DFT results

W₃TaS₈ (Cm, monoclinic), (100) plane strained biaxially by +1% by PBE+D3(BJ) -> lattice constant a 11.97 Å, lattice constant b 3.231 Å, lattice constant c 11.21 Å, density 7.674 g/cm³, mean distance to the nearest neighbour 2.416 Å, shortest distance from Ta to its first shell of neighbours 2.443 Å
ferberite (FeWO4) (P2/c), +1% uniaxial strain along [001] by DFT (PBEsol) -> lattice constant a 4.631 Å, lattice constant b 5.642 Å, lattice constant c 4.979 Å, density 7.753 g/cm³, mean distance to the nearest neighbour 1.898 Å, shortest distance from W to its first shell of neighbours 1.825 Å; vs measured: FeWO4 (P2/c): a = 4.742, b = 5.722, c = 4.971 Å (synchrotron powder XRD, on the paper's own axes); unstrained FeWO4 (ferberite, P2/c): density 7.5 g/cm³ (natural mineral)